{"compound": "Ta6VSiC4", "space_group": "P-6m2", "method": "r²SCAN", "E_f [eV atom⁻¹]": -0.53}
{"compound": "Nd3Mn4Cu4 intermetallic", "space_group": "Cmcm", "method": "PBE", "E_f [eV atom⁻¹]": 0.07}
{"compound": "zirconium(IV) selenide", "space_group": "P4_2/nmc", "method": "r²SCAN", "computed smallest direct gap [eV]": 0.829, "expt.": "ZrSe2 (P-3m1): smallest direct gap 1.61 eV"}
{"compound": "TiSi2O6", "space_group": "C222", "system": "under uniaxial strain of -0.8% in the [010] direction", "method": "LDA", "volume per atom [A^3/atom]": 15.2}
{"compound": "silver gold chloride AgAuCl2", "space_group": "R-3m", "method": "PET-OMat-S (machine-learned potential)", "remark": "doubtful: it relaxed to a cell whose proportions differ from the given one's by over 8%; without LO-TO splitting", "highest Γ-point phonon frequency [cm⁻¹]": 179}
{"compound": "tungsten molybdenum sulfide W3MoS8", "space_group": "P-6m2", "system": "under biaxial strain of -2.25% in the (0001) plane, other dimensions fixed", "method": "MS2", "computed E_g [eV]": 0.92, "expt.": "Mo0.25W0.75S2 (alloy, P63/mmc): optical gap 1.9 eV (1 layer, reflectance contrast at room temperature)"}
{"compound": "cesium copper bromide CsCu2Br3", "space_group": "Cmcm", "system": "under uniaxial strain of -0.5% in the [010] direction", "method": "PBE+D3(BJ)", "average electron effective mass [mₑ]": 0.32}
{"compound": "hafnium titanium nitride HfTiN2", "space_group": "P-6m2", "system": "-2% equibiaxial strain in (10-10)", "method": "PBEsol", "net magnetization [μ_B/atom]": 0.14}
{"compound": "silicon(IV) oxide", "space_group": "C2/c", "system": "+1.6% strain along the [001] axis, no transverse cell relaxation", "method": "PBEsol", "remark": "doubtful", "reciprocal of the direction-averaged inverse hole effective mass [mₑ]": 2.340}
{"compound": "ScIn4Al3N8", "space_group": "Pm", "method": "PBEsol", "average electron effective mass [mₑ]": 0.18}
{"compound": "IrHf2NbO8", "space_group": "Cmm2", "system": "-1.2% uniaxial strain along [100]", "method": "LDA", "maximum first-shell bond length around hafnium [Å]": 2.116, "average strain perpendicular to the loading direction [%]": 0.199}
{"compound": "CuAu-ordered InGaSb2", "method": "PBEsol", "E_f [eV atom⁻¹]": -0.08}
{"compound": "zinc-blende GaN", "space_group": "F-43m", "method": "GW (G0W0 from PBE)", "computed smallest direct gap [eV]": 2.505, "expt.": "band gap 3.3 eV (cubic)"}
{"compound": "PtAl4 intermetallic", "space_group": "C2/m", "system": "under 10 GPa pressure", "method": "LDA", "lattice parameter a [Å]": 8.719, "b-axis lattice constant [Å]": 2.818, "c [Å]": 6.502, "mass per unit volume [g/cm^3]": 7.180, "average distance from each atom to its closest neighbor [Å]": 2.601, "Pt-site bond length averaged over the 12 nearest neighbours [Å]": 2.688}
{"compound": "Hf3InN4", "space_group": "Pm-3m", "method": "PBEsol", "near-Fermi-level density of states (DOS, window half-width ≈ 0.2 eV) [states/eV per atom]": 0.276}
{"compound": "NaLiTaNbSe6", "space_group": "R3", "method": "SCAN", "computed E_g [eV]": 0.73}
{"compound": "In2AlP2As", "space_group": "P3m1", "system": "+1.5% equibiaxial strain in (0001)", "method": "PBE", "relative change in the (0001) interplanar spacing [%]": -0.769}
{"compound": "nickel diantimonide", "space_group": "Pnnm", "system": "under biaxial strain of +1.6% in the (010) plane, other dimensions fixed", "method": "r²SCAN", "near-Fermi-level density of states (DOS, window half-width ≈ 0.2 eV) [states/eV per atom]": 0.395, "energy difference ΔE with respect to the unstrained lattice [meV atom⁻¹]": 7.413, "average in-plane stress (tensile positive) [GPa]": 3.344}
{"compound": "L12 Cu3Au", "space_group": "Pm-3m", "method": "PET-OMat-S (machine-learned potential)", "volume per atom [A^3/atom]": 13.4, "expt.": "volume 13.08 Å³/atom (diffraction)"}
{"compound": "Nb4CN3", "space_group": "P3m1", "system": "P3m1 atomic arrangement with 12% mixed pairs", "method": "r²SCAN", "computed E_g [eV]": 0.00}
{"compound": "magnesium iron telluride Mg3FeTe4", "space_group": "P-4m2", "system": "under biaxial strain of +3.6% in the (110) plane, other dimensions fixed", "method": "LDA", "average distance from each atom to its closest neighbor [Å]": 2.734, "shortest Te–neighbor distance in the first coordination shell [Å]": 2.597, "maximum first-shell bond length around tellurium [Å]": 2.837}
{"compound": "calcium manganese vanadium oxide Ca2MnVO6", "space_group": "I4/mmm", "method": "PBE+U", "E_f [eV atom⁻¹]": -2.67}
{"compound": "NdNiO3", "space_group": "Pm-3m", "method": "SevenNet-0 (machine-learned potential)", "volume per atom [A^3/atom]": 11.1, "expt.": "NdNiO3 (Pnma): volume 11.04 Å³/atom (diffraction)"}
{"compound": "GeSiO4", "space_group": "Cmmm", "system": "under uniaxial strain of -1% in the [100] direction", "method": "GW (G0W0 from PBE)", "computed smallest direct gap [eV]": 5.120}
{"compound": "niobium molybdenum tin sulfide NbMoSn2S8", "space_group": "Pmm2", "method": "LDA", "remark": "doubtful: it includes the strain energy of another functional's geometry", "E_f [eV atom⁻¹]": -0.56}
{"compound": "YGaN2", "space_group": "P-4m2", "method": "SevenNet-0 (machine-learned potential)", "lowest q = 0 optical phonon frequency ν_opt (minus sign if imaginary) [cm⁻¹]": 149.7}
{"compound": "GdRuGeSi", "space_group": "Immm", "method": "PBE+U", "net magnetization [μ_B/atom]": 0.01}
{"compound": "HfTi4C2N3", "space_group": "Imm2", "system": "under biaxial strain of +2% in the (001) plane, other dimensions fixed", "method": "PBE", "average distance from each atom to its closest neighbor [Å]": 2.171, "shortest Ti–neighbor distance in the first coordination shell [Å]": 2.129, "maximum first-shell bond length around titanium [Å]": 2.270}
{"compound": "rubidium potassium tin oxide RbKSn2O3", "space_group": "R-3m", "system": "+0.5% equibiaxial strain in (0001)", "method": "SevenNet-0+D3(BJ) (machine-learned potential)", "energy difference ΔE with respect to the unstrained lattice [meV atom⁻¹]": 0.320, "average in-plane stress (tensile positive) [GPa]": 0.463}
{"compound": "cadmium mercury zinc telluride Cd2Hg2ZnTe5", "space_group": "R3m", "method": "SevenNet-0 (machine-learned potential)", "volume per atom [A^3/atom]": 35.2}
{"compound": "HfSnGe2O8", "space_group": "Cmm2", "system": "+2.4% equibiaxial strain in (010)", "method": "SevenNet-l3i5 (machine-learned potential)", "volume per atom [A^3/atom]": 11.7}
{"compound": "titanium tin sulfide TiSnS4", "system": "2D slab, isotropic in-plane strain of +1.5%", "method": "revPBE", "IP [eV]": 6.48}